Computed values

With r2SCAN, we obtain for a Co_Ga center in TlSe-type In0.5Ga0.5Te (1 in 8) a unit-cell edge length a of 8.404 Å, a lattice parameter c of 6.831 Å, an average of the 4 shortest interatomic distances from the doping site of 2.620 Å and an atomic volume change ΔΩ/Ω0 of -2.602 %. Experimentally, GaP (P63mc) has a = 3.839, c = 6.34 Å (nanostructure, powder X-ray diffraction). With r2SCAN, we obtain for wurtzite GaP [P63mc] a unit-cell edge length a of 3.843 Å and a lattice parameter c of 6.333 Å. With r²SCAN+D3(BJ), we obtain for W substituting for Mo (next to 5 Se and 1 Te) in NbMo3Se7Te [P1] (1 in 6) a unit-cell edge length a of 3.375 Å, a b of 5.841 Å, a lattice parameter c of 13.46 Å, an average of the 6 shortest interatomic distances from the doping site of 2.563 Å and an atomic volume change ΔΩ/Ω0 of 0.039 %. With r2SCAN, we obtain for NaCuClI [P3m1] a unit-cell edge length a of 4.367 Å and a lattice parameter c of 6.958 Å. With r2SCAN, we obtain for a Ga_Si center (6-fold site) in hexagonal ZrNi6Si4 (zirconium nickel silicide) [P-6m2, no. 187] (1 in 12) a unit-cell edge length a of 6.537 Å, a lattice parameter c of 3.599 Å, an average of the 6 shortest interatomic distances from the doping site of 2.397 Å and an atomic volume change ΔΩ/Ω0 of 0.666 %. Calculations on monoclinic La4RhPtTe2 (lanthanum rhodium platinum telluride) [P2/m, no. 10] with r2SCAN yield a unit-cell edge length a of 7.451 Å, a b of 4.304 Å and a lattice parameter c of 8.081 Å. Calculations on a N_O center in tetragonal WFr2OCl5 [I4mm, no. 107] (1 in 4) with r2SCAN yield a unit-cell edge length a of 7.194 Å, a lattice parameter c of 10.94 Å, a mean shortest interatomic distance from the doping site of 1.681 Å and an atomic volume change ΔΩ/Ω0 of 0.057 %. Calculations on tetragonal TiAlN (titanium aluminum nitride) [I-4m2, no. 119] with r2SCAN yield a unit-cell edge length a of 4.172 Å and a lattice parameter c of 8.142 Å. Calculations on a slab model of the (11-20) surface of BaSr2Cu intermetallic (about 9 Å thick (on the ordered crystal's own axes)) with PBEsol yield a unit-cell edge length a of 7.526 Å, a b of 10.96 Å, an average nearest-neighbor distance ⟨dNN⟩ of 3.307 Å and a vertical height h between the lowest and highest atoms of 6.771 Å. Calculations on rhombohedral Sc2CS [R-3m, no. 166] with r2SCAN yield a unit-cell edge length a of 3.459 Å and a lattice parameter c of 17.76 Å. With r2SCAN, we obtain for rhombohedral Ga4BNP4 [R3m, no. 160] a unit-cell edge length a of 3.603 Å and a lattice parameter c of 44.46 Å. With r2SCAN, we obtain for a Hf_Zr center (site 1 of 2) in hexagonal ZrPdAs (zirconium palladium arsenide) [P6_3/mmc, no. 194] (1 in 16) a unit-cell edge length a of 4.176 Å, a lattice parameter c of 14.23 Å, an average of the 14 shortest interatomic distances from the doping site of 3.109 Å and an atomic volume change ΔΩ/Ω0 of -0.178 %.